Formula; Symmetry; System; Theory; Remark; Result; measured
BiBr₃; C2/m; isolated sheet, layer number N = 1; PBEsol+D3(BJ); -; hole mass (harmonic mean over directions) 2.669 m_e; -
rock-salt InN; Fm-3m; (001) surface, 7.0 Å film; PW91; doubtful; density of states within about 0.2 eV of the Fermi level 0.124 states/eV per atom; -
CsPbBr2Cl; P4/mmm; -; GW (G0W0@PBE); -; calculated band gap 2.9 eV; CsPbBr2Cl (alloy, Pnma): band gap 2.59 eV
Ge3C; P3m1; (11-20) surface, 9.1 Å film; PET-MAD-S 1.6 (machine-learned potential); -; surface energy 0.5 J/m2; -
ordered In₀.₇₅Ga₀.₂₅Se₀.₅S₀.₅; P3m1; Pb_Ga, -3% (0001) epitaxial strain, dopant fraction 1/4; PBE+D3(BJ); -; "lattice constant a 3.770 Å; lattice constant c 16.60 Å; mean distance from the doped site to its 4 nearest neighbours 3.033 Å; change in volume per atom 0.014 %"; -
BiSbSeTe₂; R3m; -; SevenNet-l3i5+D3(BJ) (machine-learned potential); -; lowest optical phonon at the zone centre (negative if imaginary) 39.61 cm⁻¹; -
Hf₂TiN₃; C2/m; -; GGA-PBEsol; -; density of states within about 0.4 eV of the Fermi level 0.342 states/eV per atom; -
Ga₃Al₃As₅Sb; P3m1; -; MACE-MPA-0 (machine-learned potential); -; bulk modulus 67 GPa; -
ordered Ba₀.₅Sr₀.₅FI; R3̄m; (112̄0) facet, slab thickness = 8.5 Å; GGA-PBE; doubtful: it includes the strain energy of another functional's geometry; surface energy 0.0 J/m2; -
BaCdAsF; P4/nmm; (100) facet, slab thickness = 4.4 Å; PET-MAD-S 1.6 (machine-learned potential); -; surface energy 0.6 J/m2; -
ordered Na₀.₅Li₀.₅Ta₀.₅Nb₀.₅O₃; R3; -; SevenNet-0 (machine-learned potential); -; volume 12 Å³/atom; -
ordered CdS₀.₆₂₅Se₀.₃₇₅; P3m1; I_S (site 3 of 5), site fraction 1/15; GGA-PBEsol; -; substitution energy 0.9 eV; -
ordered Mg₀.₅Zn₀.₅Te; P3m1; Va_Mg⁰, relative to the pure elements, supercell of 36 atoms; PET-MAD-S 1.6 (machine-learned potential); -; formation energy 3.5 eV; -
Ga₂TeSSe; Cc; -; MACE-MPA-0 (machine-learned potential); -; formation energy -0.5 eV/atom; -
Mg3Cd; P63/mmc; (10-11) surface, 11.0 Å film; DFT-LDA; doubtful: it includes the strain energy of another functional's geometry; surface energy 0.9 J/m2; -
ordered Cd₀.₅Hg₀.₅Se₀.₅Te₀.₅; P3m1; -; PET-MAD-S 1.6 (machine-learned potential); -; "elastic constant C44 11.35 GPa; Poisson's ratio (Hill average) 0.356; longitudinal speed of sound in a polycrystal 2.989 km/s; transverse speed of sound in a polycrystal 1.414 km/s; elastic Debye temperature 148.8 K"; -
low cristobalite (SiO₂); -; -; MACE-MPA-0 (machine-learned potential); -; volume 16 Å³/atom; volume 14.11 Å³/atom (10 K, diffraction)
ThOS; P4/nmm; -; GGA-PBEsol; doubtful; "mean electronic relative permittivity 7.578; long-wavelength refractive index (mean over directions) 2.753"; -
δ-GaSe; P6₃mc; isolated sheet, layer number N = 1; HSE06@PBE; -; ionization energy 6.3 eV; GaSe (P-6m2): ionisation energy 5.4 eV (ultraviolet photoemission in ultrahigh vacuum)
NaTl-type LiZn; -; -; GGA-PBE; -; formation energy -0.2 eV/atom; -
InGaAs2; P3m1; (11-20) surface, 4.2 Å film; optB88-vdW; -; ionization energy 5.5 eV; -
ordered ZrSTe₀.₂₅Se₀.₇₅; -; isolated sheet; GGA-PBEsol; doubtful: the gap is so narrow that the bands may be crossed or inverted; calculated band gap 0.1 eV; -
Si₄GeC₃; P4̄3m; Ga_Si, site fraction 1/16; GGA-PBEsol; -; density of states within about 0.4 eV of the Fermi level 0.184 states/eV per atom; -
NbSSe; P6̄m2; S_Se⁰, 24 atoms/cell; PBE+D3(BJ); -; "mean outward shift of the defect site's first shell of neighbours -0.035 Å; largest shift of a host atom 0.035 Å"; -